First-principles data

## Al6PN2As3 in #157, neutral aluminum on the arsenic site (Al_As), 36 atoms/cell
DFT (PBE) results
theoretical highest occupied to lowest unoccupied eigenvalue gap: 0.000 eV

## Pt4SeS7 in #156
PBE+D3(BJ) results
remark: doubtful: it relaxed to a cell whose proportions differ from the given one's by over 8%
lowest q = 0 optical phonon frequency ν_opt (minus sign if imaginary): 116.6 cm⁻¹

## ZrHfSiGeO8 in #82
MACE-MPA-0 (machine-learned potential) results
volume: 10 Å³ per atom

## hexagonal sodium phosphide, selenium substitutional on phosphorus (Se_P), substituted fraction x = 1/6
DFT (PBE) results
a-axis lattice constant: 5.003 Å
c: 8.977 Å
⟨d⟩ from the doped site to its 11 NNs: 3.187 Å
ΔV_atom/V_atom: 3.303 %

## Mo2WNbS8 in #25
DFT-LDA results
DOS within ~0.4 eV of E_F: 0.300 states/eV per atom

## β-H2CdO2, biaxially strained by -1.6% in the ordered crystal's own (0001) plane
rSCAN results
theoretical widest gap in the density of states around E_F: 2.192 eV
theoretical highest occupied to lowest unoccupied eigenvalue gap: 2.192 eV
measured: H2CdO2 (P-3m1): band gap = 4.45 eV (nanostructure, 40 nm, optical absorption)

## TiZrSr2O6 in #87, (100) facet, 8.4-Å-thick slab
DFT (PBEsol) results
ionization energy: 6.1 eV

## NaCl-type tin arsenide, (001) facet, 14.3-Å-thick slab
MACE-MPA-0 (machine-learned potential) results
specific surface energy: 0.4 J/m2

## Zn3Cd2S4Se in #160, neutral zinc vacancy (V_Zn) (next to 4 S), 40-atom supercell, referenced to the pure elements
DFT (PBE) results
formation energy: 3.9 eV

## ε-indium sulfide, (0001) facet, 8.8-Å-thick slab
PBE+D3(BJ) results
remark: doubtful: it includes the strain energy of another functional's geometry
specific surface energy: 0.2 J/m2

## quartz-type germanium dioxide, (0001) facet, 7.6-Å-thick slab
PBE+D3(BJ) results
ionization energy: 8.2 eV

## GaYO3 in #12, (001) facet, 12.0-Å-thick slab
HSE06@PBE results
theoretical lowest direct bandgap: 3.459 eV

## AlInO3 in #155
DFT-LDA results
remark: doubtful
hole effective mass (harmonic mean over directions): 1.809 m_e

## trirutile-type magnesium tantalate, (001) facet, 4.6-Å-thick slab
CHGNet 0.3.0 (machine-learned potential) results
specific surface energy: 2.2 J/m2

## Al2PAs in R3m, (11-20) surface, 9.9 Å film
DFT (PBE) results
specific surface energy: 0.8 J/m2

## K5Ba2Sb3 in I4/mmm, (100) surface, 11.6 Å film
DFT-LDA results
electron affinity χ: 1.7 eV